BaAu2Bi2 in P4/nmm was studied in r2SCAN+rVV10, for the best-conducting or the mean polarisation, where its first plasmon energy Ep (best-conducting or mean polarisation) equals 10.59 eV.
Within hybrid DFT (HSE06), BiCdIO₂ in Cmcm is found to have a theoretical smallest direct band-gap energy Eg,dir of 2.77 eV. As measured, BiCdIO2 (alloy, I4/mmm) has a band gap of 2.52 eV (nanostructure, optical absorption edge).
Within hybrid DFT (HSE06), CF₂Hf₂O₅ in Amm2 is found to have a theoretical Eg of 6.2 eV.
Ga₅LuNi in P4/mmm was studied in DFT (r2SCAN), where its volume equals 17 Å³ per atom.
Within DFT (r2SCAN), NaVMoO6 in P-1 is found to have a formation energy per atom of -2.3 eV per atom.
RuSeTe in P2₁3 was studied in DFT (r2SCAN), where its volume equals 20 Å³ per atom.
Ba2Pt2I in P63/mmc was studied in r2SCAN+rVV10, where its volume equals 33 Å³ per atom.
BiNaO₆Ti₂ in P4mm was studied in DFT (r2SCAN), where its volume equals 13 Å³ per atom.
Within PBE0, HfMo₂O₈ in P4/nnc is found to have a formation energy per atom of -2.4 eV per atom.
Within r2SCAN+rVV10, Br₂Te₂Th in C2/m is found to have a volume of 35 Å³ per atom.
TaRhSi in Pnma was studied in DFT (r2SCAN), where its formation energy per atom equals -0.9 eV per atom.
AuBaGePt₂ in P4mm was studied in DFT (r2SCAN), where its density equals 12.47 g/cm^3, its atomization energy per atom equals 4.81 eV per atom and its electronic density of states at the Fermi level N(EF) equals 0.57 per eV per atom.
Ge₃O₈Si in Cmmm was studied in hybrid DFT (HSE06), where its magnetic moment per atom equals 0.0 Bohr magnetons per atom.
Within PBEsol, from the optical spectrum, Cd₃Li₆Pt₄Zr₂ in I4/mmm (wavelength: 633, thickness: 10) is found to have a ħω_p (Drude) of 5.31 eV.
Within r2SCAN, on the structure from r2SCAN+rVV10, K4Li3Be3(BF4)F12 in Cc is found to have a high-frequency dielectric constant calculated with r2SCAN of 1.71.
Within DFT (r2SCAN), YIr2Si2 in I4/mmm is found to have a frequency of the highest optical mode at q = 0 neglecting LO–TO splitting of 486 cm^-1, a min. optical phonon freq. of 109 cm^-1 and an Y vibrational wavenumber (in phase with its own images) of 134 cm^-1.
Within DFT (r2SCAN), Ge₃LaOs in I4mm is found to have a r2SCAN plasma frequency of 3.75 eV, a ρ(300 K) for 8 nm × 8 nm wire from r2SCAN of 35.0 micro-ohm cm, a phonon-limited electrical resistivity at 77 K from the Ziman formula of 5.63 micro-ohm cm, a r2SCAN relative temperature coefficient of the electron-phonon resistivity, d(ln ρ)/dT, at 300 K of 0.356 % per K, a r2SCAN Drude scattering time τ at 300 K of 10.6 fs and a r2SCAN electrical resistivity anisotropy ratio (max/min) of 1.8.
B₄NbSc in Cmcm was studied in DFT (r2SCAN), where its formation energy per atom equals -1.0 eV per atom.
Within r2SCAN, of the electrons alone, at long wavelengths, Zn(OH)F in Cc is found to have an optical refractive index of 1.495 and a refractive index anisotropy (Δn) of 0.059.
Cl₂MgO₄ in P1̄ was studied in hybrid DFT (HSE06), where its theoretical smallest direct band-gap energy Eg,dir equals 4.23 eV.
Within DFT (r2SCAN), MoTc₂Zr in Fm3̄m is found to have a room-temperature resistivity of 13 micro-ohm cm.
HgKr₃ in P6₃/mmc was studied in hybrid DFT (HSE06), where its theoretical smallest direct band-gap energy Eg,dir equals 5.52 eV.
Within DFT-PBEsol, Heusler Co₂FeIn is found to have an electrical resistivity due to phonon scattering at 300 K along the least resistive direction of 5.53 micro-ohm cm, an average current spin polarisation with electron–phonon scattering alone of 71 %, an absolute value of the average spin polarisation of the phonon-limited current of 71 % and a highest spin polarisation of the phonon-limited conductivity along any direction of 71 %.
Within DFT (r2SCAN), As₃IrSi₂ in P2₁/m is found to have a G of 66 GPa and a Young's modulus of 166 GPa.